Simulation summary

| compound | space group | system | method | average volume per atom [Å3/atom] | experiment |
|---|---|---|---|---|---|
| HfTiInAl | P4mm | - | r²SCAN | 18.7 | - |
| HfMo | Fd-3m | - | r²SCAN | 18.1 | - |
| sodium lithium sulfate | I-4 | - | LDA | 12.7 | NaLiSO4 (P31c): volume = 11.83 Å³/atom (296 K, diffraction) |
| K2H6GeO6 | R-3 | - | optPBE-vdW | 10.0 | - |
| GaB3AsBi3 | Cm | - | GGA-PBEsol | 20.7 | - |
| Rh5Cd | P4/mmm | +1.2% uniaxial strain along [110] | PET-OMAD-S (machine-learned potential) | 14.3 | - |
| SrMg5P4 | P-3m1 | - | PET-OMAD-S (machine-learned potential) | 20.9 | - |
| ScAl3N4 | Pm | - | LDA | 11.0 | - |
| Rb3KI4 | Cmmm | - | r²SCAN | 49.2 | - |
| TiSTe | P3m1 | - | LDA | 22.0 | - |
| La2FeNiO6 | R-3 | - | rVV10 | 11.9 | - |
| Ti4In3 | P6/mmm | - | MACE-MPA-0 (machine-learned potential) | 19.4 | - |
| Al3BN2P2 | P-4m2 | - | MACE-MPA-0 (machine-learned potential) | 13.1 | - |
| In2Al2NSb3 | Amm2 | - | r²SCAN | 28.0 | - |
| YFe2SiP | I4mm | - | GGA-PBEsol | 13.9 | - |
| GeSi6C | P3m1 | - | r²SCAN | 17.9 | - |